According to r2SCAN+D3(BJ), trigonal hafnium molybdate (HfMo$_{2}$O$_{8}$) in P-3m1 (ε$_{biax}$ = -3.6% in the (0001) plane, all other strains zero) has a theoretical direct gap E$_{g}$,dir of 3.783 eV.
According to HSE06, monoclinic Al$_{2}$Cu$_{2}$S$_{3}$Te in C2 (ε$_{biax}$ = +2.25% in the (100) plane, all other strains zero) has a theoretical direct gap E$_{g}$,dir of 2.314 eV.
According to HSE06, beta-Al2TiO5 in Cmcm has a theoretical direct gap E$_{g}$,dir of 5.009 eV.
According to evGW0@PBEsol, POFCl2 in P21/c (at 8 GPa) has a theoretical direct gap E$_{g}$,dir of 9.029 eV.
According to MN15-L, InGa2N3 in P3m1 (+1.2% biaxial strain in the (0001) plane) has a theoretical direct gap E$_{g}$,dir of 0.657 eV.
When LaCuOTe (P4/nmm) is measured, the band gap is 2.31 eV (298 K, bulk sample). According to HSE06, LaCuOTe in P4/nmm has a theoretical direct gap E$_{g}$,dir of 2.296 eV.
At the HISS+SOC level, monoclinic GaIn$_{3}$SeS$_{3}$ in Pm (-1% (001) biaxial strain) shows a theoretical direct gap E$_{g}$,dir of 2.995 eV.
At the HSE06 level, rhombohedral Be$_{3}$CdSTe$_{3}$ in R3m shows a theoretical direct gap E$_{g}$,dir of 2.444 eV and a hole conductivity effective mass (directional harmonic mean) of 0.350 m_e.
According to HISS, rhombohedral ZnMg$_{3}$S$_{3}$Te in R3m (in the unit cell of Cd$_{3}$ZnS$_{3}$Te) has a theoretical direct gap E$_{g}$,dir of 3.083 eV.
Measurements on SrAl2O4 (P21) find a band gap of 6.5 eV. At the HISS level, cubic strontium aluminate (SrAl$_{2}$O$_{4}$) in Fd-3m shows a theoretical direct gap E$_{g}$,dir of 6.483 eV.
According to LDA, NaLiAg2HfS4 in P-42m (-1% biaxial strain in the (001) plane) has a theoretical direct gap E$_{g}$,dir of 2.273 eV.
According to r2SCAN, Cs3Au2I in Immm (-2% uniaxial strain along [001]) has a theoretical direct gap E$_{g}$,dir of 3.093 eV.
At the r2SCAN level, monoclinic Sn$_{3}$GeSe$_{4}$ in Cm (at 1 GPa) shows a theoretical direct gap E$_{g}$,dir of 1.342 eV.
According to evGW0@PBEsol, orthorhombic Zn$_{3}$HgS$_{2}$Se$_{2}$ in Amm2 has a theoretical direct gap E$_{g}$,dir of 1.436 eV.
At the DD-RSH-CAM level, tetragonal strontium molybdate (+1.5% (100) biaxial strain) shows a theoretical direct gap E$_{g}$,dir of 7.075 eV.
According to HSE06, K2AuAs in Cmcm has a theoretical direct gap E$_{g}$,dir of 1.577 eV, a hole conductivity effective mass (directional harmonic mean) of 1.299 m_e, a Voigt–Reuss–Hill shear modulus of 10.17 GPa, an isotropic Young's modulus in the Voigt–Reuss–Hill (VRH) scheme of 26.35 GPa, a polycrystalline Poisson's ratio ν (Hill average) of 0.295 and a speed of sound (longitudinal, polycrystalline) of 2.693 km s⁻¹.
At the TPSS level, tetragonal GaYOSe$_{2}$ in P4/nmm shows a theoretical direct gap E$_{g}$,dir of 1.083 eV.
At the HSE06 level, monoclinic scandium indium gallium nitride (Sc$_{4}$InGaN$_{6}$) in C2/m shows a theoretical direct gap E$_{g}$,dir of 2.679 eV.
According to r2SCAN+rVV10, monoclinic tin silicide (Sn$_{2}$Si$_{3}$) in Cm (remark: doubtful: the gap is so narrow that the bands may be crossed or inverted) has a theoretical direct gap E$_{g}$,dir of 0.120 eV.
According to r2SCAN, trigonal BiSrPO$_{6}$ in P312 has a theoretical direct gap E$_{g}$,dir of 2.143 eV.
According to GW (G0W0 from r2SCAN), Cs3AuC4N4 in R3c has a theoretical direct gap E$_{g}$,dir of 6.343 eV.
At the HSE06 level, rhombohedral MoLi$_{3}$O$_{3}$F$_{3}$ in R3 (at 1.5 GPa) shows a theoretical direct gap E$_{g}$,dir of 5.766 eV.
According to DD-RSH-CAM, tetragonal germanium carbide (GeC) in P4$_{2}$/mnm (in the unit cell of SiC) has a theoretical direct gap E$_{g}$,dir of 3.733 eV.
According to HSE06, monoclinic PbSn$_{2}$SiO$_{8}$ in C2/m (in the unit cell of Sn$_{2}$GeSiO$_{8}$) has a theoretical direct gap E$_{g}$,dir of 3.131 eV.
According to HISS+SOC, AgIn3P2Te2 in P-4m2 has a theoretical direct gap E$_{g}$,dir of 0.961 eV and a hole conductivity effective mass (directional harmonic mean) of 0.190 m_e.
According to B3LYP, trigonal Bi$_{4}$As$_{2}$Se$_{3}$ in P-3m1 (-1% [1-100] uniaxial strain) has a theoretical direct gap E$_{g}$,dir of 1.215 eV.
At the SCAN0 level, monoclinic mercury thallium lead bromide (HgTl$_{2}$PbBr$_{4}$) in C2/m (-2.25% (010) biaxial strain) shows a theoretical direct gap E$_{g}$,dir of 3.756 eV.
At the DD-RSH-CAM+SOC level, BeCd3Te4 in P3m1 shows a theoretical direct gap E$_{g}$,dir of 1.818 eV.
Experiment gives unstrained Ca3N2 (α, anti-bixbyite, Ia-3) a band gap of 1.55 eV. At the evGW@r2SCAN level, trigonal calcium nitride (Ca$_{3}$N$_{2}$) in P-3m1 (ε$_{biax}$ = +2.4% in the (10-10) plane, all other strains zero) shows a theoretical direct gap E$_{g}$,dir of 2.945 eV.
Measurements on unstrained GeS (Pnma) find a smallest direct gap of 1.6 eV (single crystal, room-temperature absorption). According to HSE06, trigonal germanium monosulfide (GeS) in P3m1 (+1% (0001) biaxial strain) has a theoretical direct gap E$_{g}$,dir of 2.215 eV.
At the LDA level, trigonal magnesium cadmium phosphide (Mg$_{2}$CdP$_{2}$) in P3m1 shows a theoretical direct gap E$_{g}$,dir of 0.820 eV.
At the evGW0@r2SCAN level, MgCdSSe in P3m1 (+3% biaxial strain in the (0001) plane) shows a theoretical direct gap E$_{g}$,dir of 2.658 eV.